Computed values

Q: What does revTPSS give for monoclinic Mg<sub>3</sub>Al<sub>2</sub>N<sub>4</sub> (space group No. 15) (under uniaxial strain of -1.2% in the [100] direction)?
A: The hole mass (harmonic mean over directions) is 0.726 m_e.

Q: What does DFT (PBEsol) give for Sc3GaN4 (space group R-3m) (+0.75% uniaxial strain along [11-20])?
A: The lattice constant c is 60.44 Å, the density is 5.016 g/cm³, the mean distance to the nearest neighbour is 2.188 Å, the shortest distance from Sc to its first shell of neighbours is 2.205 Å, the longest distance from Sc to its first shell of neighbours is 2.237 Å and the mean transverse strain is -0.178 %.

Q: What does DFT (PBEsol) give for hexagonal ZrCd<sub>2</sub> (space group No. 194)?
A: The density is 8.528 g/cm³, the mean distance to the nearest neighbour is 2.908 Å, the lattice constant a is 5.632 Å, the lattice constant c is 8.960 Å and the mean distance from the Zr site to its 16 nearest neighbours is 3.306 Å.

Q: What does DFT-LDA give for m-zirconium dioxide (+1.5% isotropic strain within the (001) plane)?
A: The volume is 12 Å³ per atom.
In the lab, unstrained ZrO2 (P21/c) shows a volume of 11.88 Å³/atom (diffraction).